Computed values

Co2NiSn2S2 (cobalt nickel tin sulfide) (C2/m) was studied in SevenNet-l3i5 (machine-learned potential), where its mean atomic volume equals 16.0 Å³ per atom.
Within GGA-PBE, MoO3 (molybdenum oxide) (P6/mmm) is found to have an E_f of -1.85 eV per atom. When MoO3 (Pnma) is measured, the formation enthalpy is -745.3 kJ/mol, or -1.931 eV/atom (298 K, Kubaschewski thermochemical tables).
The (11-20) surface of Al2PAs (R3m) (7.9 Å film) was studied in GGA-PBE, where its ionization potential (IP) equals 5.68 eV.
LaY intermetallic (P63/mmc) was studied in GGA-PBE, where its E_f equals 0.04 eV per atom.
Pb2OFCl (Cmme) was studied in revPBE, where its computed lowest direct bandgap equals 2.815 eV.
Within PW91, In6As4SbP (Cm) (remark: doubtful: it includes the strain energy of another functional's geometry) is found to have an E_f of -0.22 eV per atom.
Pt2NiCu9 intermetallic (P4/mmm) was studied in SevenNet-0 (machine-learned potential), where its bulk modulus B0 equals 162 GPa.
Within PBE+D3(BJ), a sheet of MoVS4 (Pmma) (1 layer) is found to have an average DOS within approximately ±0.2 eV of the Fermi level of 0.540 states/eV per atom.
Within LDA, a nanosheet of TiS2 (titanium sulfide) (P-3m1) (N = 4 layers) is found to have an electron work function of 6.08 eV.
The (100) surface plane of Zr4PtZn intermetallic (C2/m) (d_slab = 5.4 Å) was studied in LDA (remark: doubtful: the cell's symmetry or starting geometry may have kept it from a lower structure), where its electron work function equals 3.89 eV.
Within HSE06@PBE, a nanosheet of Bi2Te3 (bismuth telluride) (R-3m) (N = 2 layers) is found to have a computed lowest direct bandgap of 0.862 eV. Experimentally, bulk Bi2Te3 (R-3m) has a smallest direct gap of 0.18 eV.
Mn3Fe3Sb2P (P-6) was studied in LDA (remark: doubtful: it includes the strain energy of another functional's geometry), where its formation energy referenced to the P-62m phases of MnFeP and MnFeSb equals -8.504 meV/atom.
The (010) surface plane of AlNbO4 (aluminum niobium oxide) (Pbcn) (d_slab = 16.9 Å) was studied in r2SCAN+D3(BJ), where its ionization potential (IP) equals 7.08 eV.
A neutral Nb interstitial in Ba3Sr2Ta2Nb2O15 (P3m1) (24-atom cell, from the pure elements) was studied in GGA-PBEsol (remark: doubtful), where its E_f equals 1.73 eV.
CSi3 (P-4m2) was studied in GGA-PBEsol, where its average DOS within approximately ±0.4 eV of the Fermi level equals 0.140 states/eV per atom.
Within PET-OMat-S (machine-learned potential), FeCoPtNi9 intermetallic (P3m1) is found to have a modulus of rigidity (Hill average) of 90.66 GPa, a Hill Young's modulus EH of 234.4 GPa, a highest Γ-point phonon frequency of the simulation cell of 285.5 cm^-1, a formation energy referenced to the P-3m1 phases of Fe2PtNi9 and Co2PtNi9 of 0.788 meV/atom, a Voigt-Reuss-Hill Poisson ratio ν_VRH of 0.293 and a speed of sound (longitudinal, polycrystalline) of 5.502 km/s.